Calculated properties

In experiments on undoped CsI3Mg (CsNiCl3 type, P63/mmc), the band gap is 4.8 eV (approximate value). HSE gives substitutional bromine on the iodine site in CsI3Mg (space group P6_3/mmc, hexagonal) (1 out of 18) a computed largest energy gap near the Fermi level of 4.173 eV and a computed energy gap between occupied and unoccupied states of 4.173 eV.
In the lab, YScO3 (phase not stated) shows a band gap of 5.8 eV (film, co-sputtered on Ge). GGA-PBEsol gives Lu substituting for Sc in YScO3 (space group Pnma) (1 in 8) a computed largest energy gap near the Fermi level of 4.345 eV and a computed energy gap between occupied and unoccupied states of 4.345 eV.
revM06 gives Ba3ZrTi2O9 (space group P-3m1) a computed largest energy gap near the Fermi level of 5.654 eV and a computed energy gap between occupied and unoccupied states of 5.654 eV.
GGA-PBEsol predicts that Mg5SSe4 (space group Immm, orthorhombic) has a computed largest energy gap near the Fermi level of 1.788 eV and a computed energy gap between occupied and unoccupied states of 1.788 eV.
In experiments on AgCl (phase not stated), the band gap is 3.2 eV (50 K). HSE gives AgCl (space group P42/mnm) a computed largest energy gap near the Fermi level of 2.739 eV and a computed energy gap between occupied and unoccupied states of 2.739 eV.
In the lab, LaO4V (monoclinic monazite, P21/c) shows a band gap of 3.5 eV (powder). HSE predicts that tetragonal LaO4V has a computed largest energy gap near the Fermi level of 4.546 eV and a computed energy gap between occupied and unoccupied states of 4.546 eV.
As measured, undoped Cu2GeS4Zn (stannite, I-42m) has a band gap of 2.25 eV (300 K, direct). r²SCAN predicts that substitutional boron on the germanium site in stannite Cu2GeS4Zn (1 out of 4) has a computed largest energy gap near the Fermi level of 1.021 eV and a computed energy gap between occupied and unoccupied states of 0.000 eV.
HSE gives neutral tellurium on the cadmium site (site 5 of 7) in Cd7STe6 (space group R3m, rhombohedral) (42-atom supercell) a computed largest energy gap near the Fermi level of 1.297 eV and a computed energy gap between occupied and unoccupied states of 1.297 eV.
In the lab, undoped CdCu2GeSe4 (stannite, I-42m) shows a band gap of 1.29 eV (300 K, indirect). r²SCAN+rVV10 predicts that substitutional lithium on the cadmium site in CdCu2GeSe4 (space group Pc, monoclinic) (1 out of 4) has a computed largest energy gap near the Fermi level of 0.378 eV and a computed energy gap between occupied and unoccupied states of 0.000 eV.
HSE06+D3(BJ) gives Al2Cl8Ti (space group C2/c, monoclinic) (remark: doubtful) a computed largest energy gap near the Fermi level of 2.931 eV.
When BaO3Ti (P4mm) is measured, the band gap is 3.3 eV (n-type). r²SCAN gives substitutional tungsten on the titanium site (site 1 of 2) in hexagonal BaO3Ti (space group P6_3/mmc, hexagonal) (1 out of 6) a computed largest energy gap near the Fermi level of 2.211 eV and a computed energy gap between occupied and unoccupied states of 0.000 eV.
As measured, undoped GeO2 (hexagonal, quartz type, P3121) has a band gap of 6.6 eV. HISS predicts that Se substituting for O in alpha-quartz GeO2 (space group P3121) (2.08% Se) (remark: doubtful: the cell isn't fully relaxed) has a computed largest energy gap near the Fermi level of 4.481 eV and a computed energy gap between occupied and unoccupied states of 4.481 eV.
evGW0@r²SCAN predicts that a neutral Al-on-Sb antisite in In3AlP3Sb (space group Pm) (32-atom cell) (remark: doubtful: the k-points may have missed a band edge, or a crossing of bands) has a computed largest energy gap near the Fermi level of 0.562 eV and a computed energy gap between occupied and unoccupied states of 0.562 eV.
r²SCAN+D3(BJ) gives substitutional tin on the arsenic site in AsFO (space group Pna2_1, orthorhombic) (1 out of 8) a computed largest energy gap near the Fermi level of 2.680 eV and a computed energy gap between occupied and unoccupied states of 1.163 eV.
HSE gives a neutral indium interstitial in Al2As8GaIn5 (space group Pm, monoclinic) (32-atom supercell) a computed largest energy gap near the Fermi level of 0.923 eV and a computed energy gap between occupied and unoccupied states of 0.000 eV.
HSE predicts that Ir substituting for Cu in CuPN2 (space group I-42d) (1 in 10) (remark: doubtful) has a computed largest energy gap near the Fermi level of 1.767 eV.
HSE predicts that ThRu4P12 (space group Im-3) has a computed largest energy gap near the Fermi level of 0.370 eV and a computed energy gap between occupied and unoccupied states of 0.370 eV.
PBE0 gives a neutral vacancy on the nitrogen sublattice (next to 3 Sc and 1 Sn) in N4Sc2SnZn (space group Pm, monoclinic) (32-atom supercell) (remark: doubtful) a computed largest energy gap near the Fermi level of 1.371 eV.
LDA gives AgCd2InS4 (space group I-42m) a computed largest energy gap near the Fermi level of 0.390 eV and a computed energy gap between occupied and unoccupied states of 0.390 eV.
Experiment gives undoped SnO2 (P42/mnm) a band gap of 3.47 eV (298 K). HSE gives Ni substituting for Sn in pyrite-type SnO2 (space group Pa-3) (1 in 16) a computed largest energy gap near the Fermi level of 2.585 eV and a computed energy gap between occupied and unoccupied states of 2.585 eV.
DD-r²SCANH gives AlGaSb2 (space group C222, orthorhombic) a computed largest energy gap near the Fermi level of 1.296 eV and a computed energy gap between occupied and unoccupied states of 1.296 eV.
LMBJ gives a neutral P vacancy (3-fold site) in CaP4 (space group P21/c) (30-atom cell) a computed largest energy gap near the Fermi level of 0.872 eV and a computed energy gap between occupied and unoccupied states of 0.872 eV.
GW (G0W0@r²SCAN) gives BiCdClS2 (space group C2/m, monoclinic) a computed largest energy gap near the Fermi level of 2.741 eV and a computed energy gap between occupied and unoccupied states of 2.741 eV.
When undoped CdP2 (phase not stated) is measured, the band gap is 1.93 eV (approximate). r²SCAN gives substitutional manganese on the phosphorus site (site 2 of 2) in CdP2 (space group Pna2_1, orthorhombic) (1 out of 16) a computed largest energy gap near the Fermi level of 0.546 eV and a computed energy gap between occupied and unoccupied states of 0.546 eV.
r²SCAN+D3(BJ) gives a neutral vacancy on the potassium sublattice in KNbO4Rb2 (space group I-42m, tetragonal) (40-atom supercell) a computed largest energy gap near the Fermi level of 3.976 eV and a computed energy gap between occupied and unoccupied states of 0.000 eV.
r²SCAN gives a neutral vacancy on the lanthanum sublattice in Ba2La2NiO12Te2 (space group R-3, rhombohedral) (38-atom supercell) a computed largest energy gap near the Fermi level of 1.456 eV and a computed energy gap between occupied and unoccupied states of 0.000 eV.
r²SCAN predicts that Zn substituting for Zr in La2Zr2O7 (space group Fd-3m) (1 in 8) has a computed largest energy gap near the Fermi level of 3.869 eV and a computed energy gap between occupied and unoccupied states of 0.000 eV.
rSCAN predicts that neutral titanium on the hafnium site (site 2 of 4) in a sheet of Hf4SSe9Ti (30-atom supercell) has a computed largest energy gap near the Fermi level of 0.605 eV and a computed energy gap between occupied and unoccupied states of 0.605 eV.
HSE gives quadruple perovskite CaCu3Mn4O12 (remark: doubtful) a computed largest energy gap near the Fermi level of 1.229 eV, a computed energy gap between occupied and unoccupied states of 1.229 eV and a highest spin magnetic moment among all atomic sites of 2.906 μ_B.
optPBE-vdW predicts that In substituting for Zn in Cs2MnZnF6 (space group Fm-3m) (1 in 4) has a computed largest energy gap near the Fermi level of 1.133 eV and a computed energy gap between occupied and unoccupied states of 0.258 eV.
CAM-B3LYP predicts that MgPb3S2Se2 (space group R3m) has a computed largest energy gap near the Fermi level of 3.124 eV and a computed energy gap between occupied and unoccupied states of 3.124 eV.
HSE predicts that S substituting for N in P4N3Cl11 (space group R3) (1 in 6) has a computed largest energy gap near the Fermi level of 2.089 eV, a computed energy gap between occupied and unoccupied states of 1.612 eV, a net μ_spin per cell of 1 μ_B and a highest spin magnetic moment among all atomic sites of 0.252 μ_B.